DFT results

Within PBE, Ag3Pt [Pm-3m] is found to have a mean atomic volume of 17 A^3/atom.
ST12 germanium was studied in PBE, where its mean atomic volume equals 22 A^3/atom. Experimentally, it has a volume of 20.45 Å³/atom (diffraction).
Be3Cu [C2/m] was studied in LDA, where its mean atomic volume equals 8 A^3/atom.
TiAu4 [I4/m] was studied in PET-OMat-S (machine-learned potential), where its mean atomic volume equals 17 A^3/atom.
Within PBE, tetragonal cesium superoxide is found to have a mean atomic volume of 24 A^3/atom. Experimentally, it has a volume of 24.55 Å³/atom (diffraction).
3C-silicon carbide [F-43m] was studied in PET-OMat-S+D3(BJ) (machine-learned potential), where its mean atomic volume equals 10 A^3/atom. As measured, it has a volume of 10.35 Å³/atom (diffraction).
Within optB88-vdW, zinc-blende CdSe [F-43m] is found to have a mean atomic volume of 30 A^3/atom. In the lab, CdSe (P63mc) shows a volume of 28.05 Å³/atom (diffraction).
Within PBE, In3AlGaP3As2 [Cm] is found to have a mean atomic volume of 25 A^3/atom.